Simulation summary

Compound & Symmetry & Case & Method & Result & lab value \\
\hline
Fe8Ni & I4/mmm & - & PBEsol & N(E) within ~0.2 eV of E$_{F}$ 1.046 states/eV per atom; spin polarization near E$_{F}$ -6.66 %; G$_{Hill}$ 83.62 GPa; isotropic Young's modulus in the Voigt–Reuss–Hill (VRH) scheme 218.1 GPa; elastic stiffness c11 258.1 GPa; elastic stiffness c12 143.7 GPa & - \\
TiVCrMn(1 1 0) surface & F$\bar{4}$3m & film thickness 8.2 Å & r2SCAN & N(E) within ~0.2 eV of E$_{F}$ 1.221 states/eV per atom & - \\
In$_{4}$GaAsSb$_{4}$ & Imm2 & - & r2SCAN+D4 & average volume per atom 32.2 A^3/atom & - \\
wurtzstannite copper zinc tin sulphide & - & - & PBEsol & average volume per atom 19.4 A^3/atom & Cu2ZnSnS4 (I-4): volume = 20.02 Å³/atom (293 K, diffraction) \\